Simulation summary

ZnAu2Mg3 [Cmmm], [010] axis strained by -3%, remaining dimensions unchanged; TM (remark: doubtful: the k-mesh, or the interpolation on it, may be too coarse); density of states within about 0.2 eV of the Fermi level: 0.258 states/eV per atom
PbSnAlLiO6 [R3]; LDA; calculated smallest direct gap: 1.517 eV
CO2 [Pnma], relaxed from Pna2_1; HSE06+D3; calculated smallest direct gap: 8.443 eV; energy relative to the Pnma structure: 0.05 meV/atom
Cd6PtSr [P4/mmm]; MACE-MPA-0 (machine-learned potential); lowest optical phonon at the zone centre (negative if imaginary): 37.79 cm⁻¹
CrMn3Y2Si4 [P-4m2]; SevenNet-l3i5 (machine-learned potential); lowest optical phonon at the zone centre (negative if imaginary): 74.97 cm⁻¹
C14N2H6TeSe [P1]; r²SCAN+D3(BJ); density: 2.343 g/cm³; mean distance to the nearest neighbour: 1.267 Å; lattice constant a: 4.642 Å; lattice constant b: 6.981 Å; lattice constant c: 9.416 Å; mean distance from the Te site to its 2 nearest neighbours: 2.100 Å
CoRuLaSi2 [I-4m2]; PET-OMat-S (machine-learned potential); bulk modulus: 121 GPa
La5Cd2Sn [I4/mcm]; r²SCAN; density: 6.647 g/cm³; mean distance to the nearest neighbour: 3.270 Å; lattice constant a: 8.819 Å; lattice constant c: 13.34 Å; mean distance from the Cd site to its 9 nearest neighbours: 3.343 Å
Zn2Ir2TiHfMg2 [P-4m2]; r²SCAN; density: 10.38 g/cm³; mean distance to the nearest neighbour: 2.710 Å; lattice constant a: 4.465 Å; lattice constant c: 6.344 Å; mean distance from the Hf site to its 8 nearest neighbours: 2.788 Å
InGa3BAs5 [R3m], at 8 GPa; r²SCAN; lattice constant a: 3.828 Å; lattice constant c: 47.74 Å; density: 5.832 g/cm³; mean distance to the nearest neighbour: 2.301 Å; shortest distance from Ga to its first shell of neighbours: 2.355 Å; longest distance from Ga to its first shell of neighbours: 2.381 Å
Mn2Fe2Ni3 [R3m], at 10 GPa; GGA-PBEsol; change in volume: -4.173 %
Ge3Si [C2/m], uniaxially strained by +0.5% along [100]; r²SCAN; longest distance from Si to its first shell of neighbours: 2.422 Å
Be2Sn2P3As [C2]; GGA-PBEsol; bulk modulus: 75 GPa
Ni8Co2Ir [C2/m]; GGA-PBEsol; volume: 10.8 Å³/atom
CH3Cl3Sn [Pnma]; LDA (remark: doubtful); hole mass (harmonic mean over directions): 2.072 m_e
rutile HfO2; WC; volume: 12.5 Å³/atom [experimental value: HfO2 (P21/c): volume 11.53 Å³/atom (diffraction)]
Al4IrPt2Cu [Cmmm]; LAK; density of states within about 0.2 eV of the Fermi level: 0.344 states/eV per atom
NbScCa2O6 [Fm-3m]; r²SCAN; volume: 12.9 Å³/atom
Ag8Ta [I4/mmm], P = 8 GPa; rMS-RPBEl; calculated band gap: 0.00 eV
BiSnInPd3 [R3]; LDA (remark: doubtful); density of states within about 0.2 eV of the Fermi level: 0.391 states/eV per atom
SnV7 [I4/mmm]; MS1; formation energy: -0.09 eV/atom
Sn3Zr6N2 [C2/m]; BEEF-vdW; density of states within about 0.4 eV of the Fermi level: 0.635 states/eV per atom
scheelite ErAsO4; HSE06; volume: 11.5 Å³/atom
SNF [P-421c], at 3 GPa; evGW0@r²SCAN; calculated band gap: 5.84 eV